| compound | symmetry | method | computed direct band gap [eV] | expt. |
|---|---|---|---|---|
| cubic ZrO2 | Fm-3m | GW (G0W0 from PBE) | 5.057 | ZrO2 (monoclinic, P21/c): smallest direct gap 5.3 eV (electron energy loss spectroscopy) |